Simulation summary

When BaPd2Pt2Ag (space group Imm2) is calculated with SevenNet-0 (machine-learned potential), the incompressibility is 100 GPa.

When tetragonal CaPbF4 (space group P4/mmm, #123) is calculated with r2SCAN meta-GGA, the incompressibility is 83 GPa.

When cubic HfRhBi (space group F-43m, #216) is calculated with DFT-LDA, the incompressibility is 151 GPa.

When orthorhombic CsBi2F7 (space group Cmmm, #65) is calculated with DFT (PBEsol), the incompressibility is 50 GPa.

When triclinic SiGe3N4O2 (space group P1, #1) is calculated with DFT (PBEsol), the incompressibility is 88 GPa.

When orthorhombic HfTa2C2 (space group Immm, #71) is calculated with DFT (PBEsol), the incompressibility is 230 GPa.

We ran DFT (PBEsol) on Mg3Sc2Au2Zn (space group P-4m2) and found that its incompressibility is 81 GPa.

When MgCuP (space group P-62m) is calculated with PET-OMAD-S (machine-learned potential), the incompressibility is 99 GPa.

When BaSrSi8O18 (space group P312) is calculated with rigid-ion Morse (force field), the incompressibility is 123 GPa.

When KAlSiO4 (P63) is measured, the bulk modulus is 58.6 GPa (powder, synchrotron X-ray diffraction to 6.1 GPa at room temperature). When tetragonal KAlSiO4 (space group I-4, #82) is calculated with DFT (PBEsol), the incompressibility is 55 GPa.

We ran PET-MAD-S 1.6+D3(BJ) (machine-learned potential) on monoclinic YClBr2 (space group C2/m, #12) and found that its incompressibility is 10 GPa.

We ran DFT (PBEsol) on MgCdZn2Se4 (space group P-42m) and found that its incompressibility is 57 GPa.

When Pd2AuAl3 (space group P4/mmm) is calculated with HSE06 hybrid DFT, the incompressibility is 156 GPa.

When cubic Al4PN3 (space group Pm-3m, #221) is calculated with DFT-LDA, the incompressibility is 193 GPa.

We ran DFT (PBEsol) on Ba5SrTe2Se4 (space group C2/m) and found that its incompressibility is 38 GPa.

When hexagonal Ti5Ta (space group P-62m, #189) is calculated with HSE06 hybrid DFT (remark: doubtful: the cell is unstable against strain in DFT), the incompressibility is 138 GPa.